Simulation summary

Rb2PdC2 (space group P-3m1), (11-20) surface, 8.0 Å film; r2SCAN; computed smallest direct gap 1.137 eV [measured: bulk Rb2PdC2 (P-3m1): smallest direct gap 2.77 eV (powder, diffuse reflectance)]
Te6O11Br2 (space group Cmcm), Al substituting for Te (3-fold site), 1 in 12; r²SCAN+rVV10 (remark: doubtful: it includes the strain energy of another functional's geometry); substitution energy -2.47 eV